Calculated properties

Within a learned potential, harmonic, on a structure that the potential relaxed and DFT didn't, K2Al2As2O7 (space group P-3m1) is found to have a lowest optical phonon at Γ (negative if imaginary) by a learned potential of 56 cm⁻¹, a highest phonon at Γ without the LO shift by a learned potential of 1073 cm⁻¹, a lowest phonon among the waves that double the cell (negative if imaginary) by a learned potential of 34 cm⁻¹, a most imaginary phonon (negative, or 0 if there is none) by a learned potential of 0 cm⁻¹, a top of the phonon spectrum by a learned potential of 1100 cm⁻¹ and a mean phonon frequency by a learned potential of 384 cm⁻¹.
Within a learned potential, harmonic, on a structure that the potential relaxed and DFT didn't, Mg₂BaP₂ (space group P3̄m1) (element: Ba) is found to have a lowest optical phonon at Γ (negative if imaginary) by a learned potential of 112 cm⁻¹, a highest phonon at Γ without the LO shift by a learned potential of 312 cm⁻¹, a lowest phonon among the waves that double the cell (negative if imaginary) by a learned potential of 63 cm⁻¹, a most imaginary phonon (negative, or 0 if there is none) by a learned potential of 0 cm⁻¹, a top of the phonon spectrum by a learned potential of 378 cm⁻¹ and a mean phonon frequency by a learned potential of 210 cm⁻¹.
Within a learned potential, harmonic, on a structure that the potential relaxed and DFT didn't, MnPb₂TeO₆ (space group Fm3̄m) is found to have a lowest optical phonon at Γ (negative if imaginary) by a learned potential of -154 cm⁻¹, a highest phonon at Γ without the LO shift by a learned potential of 769 cm⁻¹, a lowest phonon among the waves that double the cell (negative if imaginary) by a learned potential of -143 cm⁻¹, a most imaginary phonon (negative, or 0 if there is none) by a learned potential of -154 cm⁻¹, a top of the phonon spectrum by a learned potential of 770 cm⁻¹ and a frequency of the octahedra's tilt (negative if imaginary) by a learned potential of -154 cm⁻¹.
BaCuSi2O6 (space group Cmcm) was studied in PET-OMat, harmonic (on a structure that the potential relaxed and DFT didn't), where its lowest optical phonon at Γ (negative if imaginary) by a learned potential equals 51 cm⁻¹, its highest phonon at Γ without the LO shift by a learned potential equals 1138 cm⁻¹, its lowest phonon among the waves that double the cell (negative if imaginary) by a learned potential equals 12 cm⁻¹, its most imaginary phonon (negative, or 0 if there is none) by a learned potential equals 0 cm⁻¹, its top of the phonon spectrum by a learned potential equals 1173 cm⁻¹ and its mean phonon frequency by a learned potential equals 417 cm⁻¹.
C₃H₄SeS (space group P1̄) was studied in a learned potential, harmonic, on a structure that the potential relaxed and DFT didn't, where its lowest optical phonon at Γ (negative if imaginary) by a learned potential equals 42 cm⁻¹, its highest phonon at Γ without the LO shift by a learned potential equals 3176 cm⁻¹, its lowest phonon among the waves that double the cell (negative if imaginary) by a learned potential equals 17 cm⁻¹, its most imaginary phonon (negative, or 0 if there is none) by a learned potential equals 0 cm⁻¹, its top of the phonon spectrum by a learned potential equals 3176 cm⁻¹ and its mean phonon frequency by a learned potential equals 962 cm⁻¹.
BaSrO2 (space group P63/mmc) was studied in a learned potential, harmonic, on a structure that the potential relaxed and DFT didn't, where its lowest optical phonon at Γ (negative if imaginary) by a learned potential equals 67 cm⁻¹, its highest phonon at Γ without the LO shift by a learned potential equals 460 cm⁻¹, its lowest phonon among the waves that double the cell (negative if imaginary) by a learned potential equals 35 cm⁻¹, its most imaginary phonon (negative, or 0 if there is none) by a learned potential equals 0 cm⁻¹, its top of the phonon spectrum by a learned potential equals 476 cm⁻¹ and its mean phonon frequency by a learned potential equals 206 cm⁻¹.
Within a learned potential, harmonic, on a structure that the potential relaxed and DFT didn't, CaSi₅P₅F₂ (space group R3m) is found to have a lowest optical phonon at Γ (negative if imaginary) by a learned potential of 17 cm⁻¹, a highest phonon at Γ without the LO shift by a learned potential of 554 cm⁻¹, a lowest phonon among the waves that double the cell (negative if imaginary) by a learned potential of 9 cm⁻¹, a most imaginary phonon (negative, or 0 if there is none) by a learned potential of 0 cm⁻¹, a top of the phonon spectrum by a learned potential of 554 cm⁻¹ and a mean phonon frequency by a learned potential of 314 cm⁻¹.
SrAg₂C₄N₄ (space group P4/mmm) was studied in a learned potential, harmonic, on a structure that the potential relaxed and DFT didn't, where its lowest optical phonon at Γ (negative if imaginary) by a learned potential equals 46 cm⁻¹, its highest phonon at Γ without the LO shift by a learned potential equals 2209 cm⁻¹, its lowest phonon among the waves that double the cell (negative if imaginary) by a learned potential equals -57 cm⁻¹, its most imaginary phonon (negative, or 0 if there is none) by a learned potential equals -57 cm⁻¹ and its top of the phonon spectrum by a learned potential equals 2209 cm⁻¹.
PrMg2Zn4 (space group I4/mmm) was studied in PET-OMat, harmonic (on a structure that the potential relaxed and DFT didn't), where its lowest optical phonon at Γ (negative if imaginary) by a learned potential equals 71 cm⁻¹, its highest phonon at Γ without the LO shift by a learned potential equals 361 cm⁻¹, its lowest phonon among the waves that double the cell (negative if imaginary) by a learned potential equals -32 cm⁻¹, its most imaginary phonon (negative, or 0 if there is none) by a learned potential equals -32 cm⁻¹ and its top of the phonon spectrum by a learned potential equals 361 cm⁻¹.
U3O6F (space group C2/m) was studied in PET-OMat, harmonic, on a structure that the potential relaxed and DFT didn't, where its lowest optical phonon at Γ (negative if imaginary) by a learned potential equals 75 cm⁻¹, its highest phonon at Γ without the LO shift by a learned potential equals 496 cm⁻¹, its lowest phonon among the waves that double the cell (negative if imaginary) by a learned potential equals 46 cm⁻¹, its most imaginary phonon (negative, or 0 if there is none) by a learned potential equals 0 cm⁻¹, its top of the phonon spectrum by a learned potential equals 537 cm⁻¹ and its mean phonon frequency by a learned potential equals 272 cm⁻¹.
Within PET-MAD, harmonic (on a structure that the potential relaxed and DFT didn't), PdCs₂I₅Br (space group Fmm2) is found to have a lowest optical phonon at Γ (negative if imaginary) by a learned potential of 5 cm⁻¹, a highest phonon at Γ without the LO shift by a learned potential of 222 cm⁻¹, a lowest phonon among the waves that double the cell (negative if imaginary) by a learned potential of -27 cm⁻¹, a most imaginary phonon (negative, or 0 if there is none) by a learned potential of -27 cm⁻¹ and a top of the phonon spectrum by a learned potential of 223 cm⁻¹.
Y₂SeS₂ (space group Fddd) was studied in a learned potential, harmonic, on a structure that the potential relaxed and DFT didn't, where its lowest optical phonon at Γ (negative if imaginary) by a learned potential equals 48 cm⁻¹, its highest phonon at Γ without the LO shift by a learned potential equals 345 cm⁻¹, its lowest phonon among the waves that double the cell (negative if imaginary) by a learned potential equals 32 cm⁻¹, its most imaginary phonon (negative, or 0 if there is none) by a learned potential equals 0 cm⁻¹, its top of the phonon spectrum by a learned potential equals 360 cm⁻¹ and its mean phonon frequency by a learned potential equals 184 cm⁻¹.
Within a learned potential, harmonic, on a structure that the potential relaxed and DFT didn't, BaSb₂O₄ (space group Pccn) is found to have a lowest optical phonon at Γ (negative if imaginary) by a learned potential of 11 cm⁻¹, a highest phonon at Γ without the LO shift by a learned potential of 650 cm⁻¹, a lowest phonon among the waves that double the cell (negative if imaginary) by a learned potential of 23 cm⁻¹, a most imaginary phonon (negative, or 0 if there is none) by a learned potential of 0 cm⁻¹, a top of the phonon spectrum by a learned potential of 663 cm⁻¹ and a mean phonon frequency by a learned potential of 277 cm⁻¹.
Within PET-MAD, harmonic (on a structure that the potential relaxed and DFT didn't), LaLiO (space group P4/nmm) is found to have a lowest optical phonon at Γ (negative if imaginary) by a learned potential of 77 cm⁻¹, a highest phonon at Γ without the LO shift by a learned potential of 412 cm⁻¹, a lowest phonon among the waves that double the cell (negative if imaginary) by a learned potential of 37 cm⁻¹, a most imaginary phonon (negative, or 0 if there is none) by a learned potential of 0 cm⁻¹, a top of the phonon spectrum by a learned potential of 416 cm⁻¹ and a mean phonon frequency by a learned potential of 234 cm⁻¹.
Within a learned potential, harmonic, on a structure that the potential relaxed and DFT didn't, perovskite-type VCdO₃ is found to have a lowest optical phonon at Γ (negative if imaginary) by a learned potential of 76 cm⁻¹, a highest phonon at Γ without the LO shift by a learned potential of 782 cm⁻¹, a lowest phonon among the waves that double the cell (negative if imaginary) by a learned potential of 73 cm⁻¹, a most imaginary phonon (negative, or 0 if there is none) by a learned potential of 0 cm⁻¹, a top of the phonon spectrum by a learned potential of 782 cm⁻¹ and a mean phonon frequency by a learned potential of 334 cm⁻¹.
Within PET-OMat, harmonic (on a structure that the potential relaxed and DFT didn't), PuMnH8 (space group P4/nnc) is found to have a lowest optical phonon at Γ (negative if imaginary) by a learned potential of 61 cm⁻¹, a highest phonon at Γ without the LO shift by a learned potential of 1892 cm⁻¹, a lowest phonon among the waves that double the cell (negative if imaginary) by a learned potential of 48 cm⁻¹, a most imaginary phonon (negative, or 0 if there is none) by a learned potential of 0 cm⁻¹, a top of the phonon spectrum by a learned potential of 1892 cm⁻¹ and a mean phonon frequency by a learned potential of 894 cm⁻¹.
K2Tl8Se5 (space group I422) was studied in a learned potential, harmonic, on a structure that the potential relaxed and DFT didn't, where its lowest optical phonon at Γ (negative if imaginary) by a learned potential equals 18 cm⁻¹, its highest phonon at Γ without the LO shift by a learned potential equals 162 cm⁻¹, its lowest phonon among the waves that double the cell (negative if imaginary) by a learned potential equals -12 cm⁻¹, its most imaginary phonon (negative, or 0 if there is none) by a learned potential equals -12 cm⁻¹ and its top of the phonon spectrum by a learned potential equals 175 cm⁻¹.
CuBaRbC₄ (space group R3m) was studied in a learned potential, harmonic, on a structure that the potential relaxed and DFT didn't, where its lowest optical phonon at Γ (negative if imaginary) by a learned potential equals 49 cm⁻¹, its highest phonon at Γ without the LO shift by a learned potential equals 1942 cm⁻¹, its lowest phonon among the waves that double the cell (negative if imaginary) by a learned potential equals 5 cm⁻¹, its most imaginary phonon (negative, or 0 if there is none) by a learned potential equals 0 cm⁻¹, its top of the phonon spectrum by a learned potential equals 1942 cm⁻¹ and its mean phonon frequency by a learned potential equals 363 cm⁻¹.
BaAu₂C₄N₄ (space group I4/mmm) was studied in PET-MAD, harmonic (on a structure that the potential relaxed and DFT didn't), where its lowest optical phonon at Γ (negative if imaginary) by a learned potential equals 43 cm⁻¹, its highest phonon at Γ without the LO shift by a learned potential equals 2095 cm⁻¹, its lowest phonon among the waves that double the cell (negative if imaginary) by a learned potential equals -38 cm⁻¹, its most imaginary phonon (negative, or 0 if there is none) by a learned potential equals -38 cm⁻¹ and its top of the phonon spectrum by a learned potential equals 2095 cm⁻¹.
Within a learned potential, harmonic, on a structure that the potential relaxed and DFT didn't, CdLi₂Cl₄ (space group C2) is found to have a lowest optical phonon at Γ (negative if imaginary) by a learned potential of 52 cm⁻¹, a highest phonon at Γ without the LO shift by a learned potential of 433 cm⁻¹, a lowest phonon among the waves that double the cell (negative if imaginary) by a learned potential of 16 cm⁻¹, a most imaginary phonon (negative, or 0 if there is none) by a learned potential of 0 cm⁻¹, a top of the phonon spectrum by a learned potential of 473 cm⁻¹ and a mean phonon frequency by a learned potential of 183 cm⁻¹.
Be₃P₂ (space group P4₂/nmc) was studied in a learned potential, harmonic, on a structure that the potential relaxed and DFT didn't, where its lowest optical phonon at Γ (negative if imaginary) by a learned potential equals 69 cm⁻¹, its highest phonon at Γ without the LO shift by a learned potential equals 663 cm⁻¹, its lowest phonon among the waves that double the cell (negative if imaginary) by a learned potential equals 87 cm⁻¹, its most imaginary phonon (negative, or 0 if there is none) by a learned potential equals 0 cm⁻¹, its top of the phonon spectrum by a learned potential equals 663 cm⁻¹ and its mean phonon frequency by a learned potential equals 380 cm⁻¹.
Within PET-OMat, harmonic, on a structure that the potential relaxed and DFT didn't, Cr₂KF₇ (space group Imma) is found to have a lowest optical phonon at Γ (negative if imaginary) by a learned potential of 47 cm⁻¹, a highest phonon at Γ without the LO shift by a learned potential of 598 cm⁻¹, a lowest phonon among the waves that double the cell (negative if imaginary) by a learned potential of -10 cm⁻¹ and a top of the phonon spectrum by a learned potential of 644 cm⁻¹.
alpha-Fe₂O₃ (space group R3̄c) was studied in PET-OMat, harmonic (on a structure that the potential relaxed and DFT didn't), where its lowest optical phonon at Γ (negative if imaginary) by a learned potential equals 166 cm⁻¹, its highest phonon at Γ without the LO shift by a learned potential equals 634 cm⁻¹, its lowest phonon among the waves that double the cell (negative if imaginary) by a learned potential equals 124 cm⁻¹, its most imaginary phonon (negative, or 0 if there is none) by a learned potential equals 0 cm⁻¹, its top of the phonon spectrum by a learned potential equals 675 cm⁻¹ and its mean phonon frequency by a learned potential equals 345 cm⁻¹. In experiments on it, the highest zone-centre phonon is 610 cm⁻¹ (corundum-type alpha, powder, Raman spectroscopy).
Co₃P₂O₁₀H₂ (space group P1̄) was studied in PET-OMat, harmonic, on a structure that the potential relaxed and DFT didn't, where its lowest optical phonon at Γ (negative if imaginary) by a learned potential equals 130 cm⁻¹, its highest phonon at Γ without the LO shift by a learned potential equals 3232 cm⁻¹, its lowest phonon among the waves that double the cell (negative if imaginary) by a learned potential equals 86 cm⁻¹, its most imaginary phonon (negative, or 0 if there is none) by a learned potential equals 0 cm⁻¹, its top of the phonon spectrum by a learned potential equals 3247 cm⁻¹ and its mean phonon frequency by a learned potential equals 610 cm⁻¹.
GaPd₂LiO₆ (space group C2/m) was studied in PET-MAD, harmonic (on a structure that the potential relaxed and DFT didn't), where its lowest optical phonon at Γ (negative if imaginary) by a learned potential equals 115 cm⁻¹, its highest phonon at Γ without the LO shift by a learned potential equals 576 cm⁻¹, its lowest phonon among the waves that double the cell (negative if imaginary) by a learned potential equals 38 cm⁻¹, its most imaginary phonon (negative, or 0 if there is none) by a learned potential equals 0 cm⁻¹, its top of the phonon spectrum by a learned potential equals 613 cm⁻¹ and its mean phonon frequency by a learned potential equals 377 cm⁻¹.
Within a learned potential, harmonic, on a structure that the potential relaxed and DFT didn't, ScHgCsF₆ (space group Pmmm) is found to have a lowest optical phonon at Γ (negative if imaginary) by a learned potential of -35 cm⁻¹, a highest phonon at Γ without the LO shift by a learned potential of 569 cm⁻¹, a lowest phonon among the waves that double the cell (negative if imaginary) by a learned potential of -48 cm⁻¹, a most imaginary phonon (negative, or 0 if there is none) by a learned potential of -48 cm⁻¹ and a top of the phonon spectrum by a learned potential of 605 cm⁻¹.
Cr₄Al₂Cs₃F₂₁ (space group Cmcm) was studied in a learned potential, harmonic, on a structure that the potential relaxed and DFT didn't, where its lowest optical phonon at Γ (negative if imaginary) by a learned potential equals 26 cm⁻¹, its highest phonon at Γ without the LO shift by a learned potential equals 722 cm⁻¹, its lowest phonon among the waves that double the cell (negative if imaginary) by a learned potential equals -56 cm⁻¹, its most imaginary phonon (negative, or 0 if there is none) by a learned potential equals -56 cm⁻¹ and its top of the phonon spectrum by a learned potential equals 732 cm⁻¹.
Within a learned potential, harmonic, on a structure that the potential relaxed and DFT didn't, GdOF (space group Pnma) is found to have a lowest optical phonon at Γ (negative if imaginary) by a learned potential of 78 cm⁻¹, a highest phonon at Γ without the LO shift by a learned potential of 546 cm⁻¹, a lowest phonon among the waves that double the cell (negative if imaginary) by a learned potential of 51 cm⁻¹, a most imaginary phonon (negative, or 0 if there is none) by a learned potential of 0 cm⁻¹, a top of the phonon spectrum by a learned potential of 565 cm⁻¹ and a mean phonon frequency by a learned potential of 272 cm⁻¹.
Within PET-OMat, harmonic (on a structure that the potential relaxed and DFT didn't), MnC₃S (space group C2/m) (element: C) is found to have a lowest optical phonon at Γ (negative if imaginary) by a learned potential of 2 cm⁻¹, a highest phonon at Γ without the LO shift by a learned potential of 1585 cm⁻¹, a lowest phonon among the waves that double the cell (negative if imaginary) by a learned potential of 1 cm⁻¹, a most imaginary phonon (negative, or 0 if there is none) by a learned potential of 0 cm⁻¹, a top of the phonon spectrum by a learned potential of 1629 cm⁻¹ and a mean phonon frequency by a learned potential of 623 cm⁻¹.
Within a learned potential, harmonic, on a structure that the potential relaxed and DFT didn't, RhH₃ (space group Immm) is found to have a lowest optical phonon at Γ (negative if imaginary) by a learned potential of 150 cm⁻¹, a highest phonon at Γ without the LO shift by a learned potential of 1375 cm⁻¹, a lowest phonon among the waves that double the cell (negative if imaginary) by a learned potential of 46 cm⁻¹, a most imaginary phonon (negative, or 0 if there is none) by a learned potential of 0 cm⁻¹, a top of the phonon spectrum by a learned potential of 1391 cm⁻¹ and a mean phonon frequency by a learned potential of 794 cm⁻¹.
Within PET-MAD, harmonic (on a structure that the potential relaxed and DFT didn't), Cs2Ba(O2)2 (space group Fddd) is found to have a lowest optical phonon at Γ (negative if imaginary) by a learned potential of -18 cm⁻¹, a highest phonon at Γ without the LO shift by a learned potential of 846 cm⁻¹, a lowest phonon among the waves that double the cell (negative if imaginary) by a learned potential of -11 cm⁻¹, a most imaginary phonon (negative, or 0 if there is none) by a learned potential of -18 cm⁻¹ and a top of the phonon spectrum by a learned potential of 850 cm⁻¹.
Mo₂SrO₄ (space group P2₁/m) (element: Mo) was studied in PET-OMat, harmonic, on a structure that the potential relaxed and DFT didn't, where its lowest optical phonon at Γ (negative if imaginary) by a learned potential equals 75 cm⁻¹, its highest phonon at Γ without the LO shift by a learned potential equals 541 cm⁻¹, its lowest phonon among the waves that double the cell (negative if imaginary) by a learned potential equals 16 cm⁻¹, its most imaginary phonon (negative, or 0 if there is none) by a learned potential equals 0 cm⁻¹, its top of the phonon spectrum by a learned potential equals 586 cm⁻¹ and its mean phonon frequency by a learned potential equals 317 cm⁻¹.